First-principles data

trigonal InBSbAs (No. 156), neutral As(Sb) defect, cell size N_atoms = 36 by PBE -> average outward relaxation of the first-neighbor shell around the defect -0.134 Å, maximum host-atom displacement 0.134 Å
trigonal TaGeSi (No. 153), (0001) surface plane, 11.1 Å thick film by PBE (remark: doubtful: it includes the strain energy of another functional's geometry) -> surface formation energy 2.01 J/m²
gamma-SnF2 (No. 92), (101) surface plane, 8.6 Å thick film by LDA -> ionisation energy 6.17 eV
orthorhombic ordered Sn0.5Si0.5O2 (No. 31) by PBEsol -> atomic volume 10.0 A^3/atom
CuPt-ordered Ga2AsSb (R3m), (11-20) surface, 6.3 Å film by PBE -> surface formation energy 0.51 J/m²
cubic Ag2LiGe (No. 225), (110) surface plane, 4.5 Å thick film by PBEsol (remark: doubtful: it includes the strain energy of another functional's geometry) -> surface formation energy 0.75 J/m²
monoclinic W2NbGeSi5 (No. 8), neutral V(Si) defect (site 5 of 5), cell size N_atoms = 27 by r2SCAN -> mean density of states in a window of roughly ±0.4 eV centred on EF 0.330 states/eV per atom
defect stannite ZnIn2Se4 (I-42m) by PBE -> length of lattice vector a 5.859 Å, length of lattice vector c 11.54 Å, theoretical density 5.119 g/cm^3, average nearest-neighbor distance ⟨dNN⟩ 2.536 Å, min. internuclear distance 2.498 Å; vs experiment: a = 5.71, c = 11.449 Å (defect zincblende, MgIn2Te4 type); ZnIn2Se4 (defect chalcopyrite, I-4): density = 5.44 g/cm³
monoclinic ordered Al0.25In0.75P0.5Sb0.5 (No. 8) by PET-MAD-S 1.6 (machine-learned potential) -> heat of formation -0.30 eV per atom
NiO8ICl (R3), sheet, 2 layers by LDA -> maximum site-projected spin moment 1.529 Bohr magnetons
hexagonal WS2 (No. 194), ultrathin sheet, 4-layer stack by HSE06@PBE -> E_vac − E_CBM 3.74 eV; vs experiment: WS2 (R3m): electron affinity = 3.62 eV (film, 1 layer, inverse photoemission with UPS)
rhombohedral ordered MgTe0.125S0.375Se0.5 (No. 166) by PET-OMAD-S (machine-learned potential) -> atomic volume 19.9 A^3/atom
orthorhombic ordered CsYHgSe0.5S2.5 (No. 38) by MACE-MPA-0 (machine-learned potential) -> bulk modulus 26 GPa
monoclinic SnGeSiN4 (No. 11), (010) surface plane, 6.2 Å thick film by LDA -> average nearest-neighbor distance ⟨dNN⟩ 1.753 Å, slab thickness d between the centres of the outermost atoms 5.212 Å, min. internuclear distance 1.631 Å
hexagonal ScMg2 (No. 194), (10-10) surface plane, 8.3 Å thick film by PBEsol -> mean density of states in a window of roughly ±0.2 eV centred on EF 1.245 states/eV per atom
orthorhombic NiPdSi2 (No. 31), neutral V(Si) defect (site 2 of 2), 32 atoms per supercell, pure elements as reference by PET-OMat-S (machine-learned potential) -> E_form 0.80 eV
alpha-KHF2 by RPBE -> heat of formation -2.35 eV per atom; vs experiment: formation enthalpy = -927.7 kJ/mol (298.15 K)
orthorhombic ordered Sc0.25In0.5Al0.25N (No. 65) by r2SCAN -> theoretical largest energy gap near the Fermi level 1.639 eV, theoretical E_LUMO − E_HOMO 1.639 eV
LaCoSi, (100) film, about 8 Å thick (on the ordered crystal's own axes), with Sn for the outermost Si by PBEsol -> average nearest-neighbor distance ⟨dNN⟩ 2.484 Å, geometric thickness (center to center of the outermost atoms) 6.811 Å, dNN between a substituted site and the rest of the film 2.522 Å
Mn2B (I4/mcm) by BLYP (remark: doubtful) -> mean density of states in a window of roughly ±0.2 eV centred on EF 0.865 states/eV per atom
rhombohedral GeBiSbSe4 (No. 160) by rev-vdW-DF2 -> length of lattice vector a 4.061 Å, length of lattice vector c 39.18 Å, theoretical density 6.404 g/cm^3, average nearest-neighbor distance ⟨dNN⟩ 2.812 Å, mean layer spacing 13.06 Å
PtFe3, (111) surface slab, thickness ≈ 9 Å, Ni substituted for the outermost Fe by PW91 -> mean density of states in a window of roughly ±0.2 eV centred on EF 0.999 states/eV per atom, maximum site-projected spin moment 2.875 Bohr magnetons
A15 Nb3Ge, neutral H(i) defect, cell size N_atoms = 32 by PBEsol (remark: doubtful) -> mean density of states in a window of roughly ±0.4 eV centred on EF 0.916 states/eV per atom
trigonal Ga3NAs2 (No. 156), (11-20) surface plane, 3.7 Å thick film by PBE -> surface formation energy 0.20 J/m²
orthorhombic NiGe, (100) surface plane, 5.4 Å thick film by PBE -> average nearest-neighbor distance ⟨dNN⟩ 2.357 Å, slab thickness d between the centres of the outermost atoms 4.885 Å, min. internuclear distance 2.315 Å
cubic MnN2O6 (No. 205) by PBEsol -> length of lattice vector a 7.642 Å; vs experiment: a = 7.527 Å (diffraction)
rock-salt CaTe (Fm-3m), (110) surface, 11.1 Å film by revPBE (remark: doubtful: it includes the strain energy of another functional's geometry) -> surface formation energy 0.52 J/m²
GeSe2 (P-3m1), neutral Se vacancy, 27-atom cell, Se-rich by PBE (remark: doubtful: it includes the strain energy of another functional's geometry) -> E_form 0.07 eV
CaMn2Sb2 (P-3m1), Pb substituting for Sb, 1 in 12 by PBEsol -> theoretical E_LUMO − E_HOMO 0.000 eV
tetragonal VNb2TaO10 (No. 81), neutral vanadium antisite on the niobium site, 28 atoms per supercell, pure elements as reference by TPSS (remark: doubtful: it includes the strain energy of another functional's geometry) -> E_form 1.91 eV
TiPBr, neutral Br vacancy in a sheet, 36-atom cell by PBEsol (remark: doubtful) -> vacuum work function 4.15 eV
Ga2AlN3 (I-4m2), neutral Al vacancy, 30-atom cell by PBE -> theoretical largest energy gap near the Fermi level 1.894 eV, theoretical E_LUMO − E_HOMO 0.490 eV; vs experiment: Ga2AlN3 (alloy, P63mc): band gap = 4.09 eV (film, photoluminescence peak)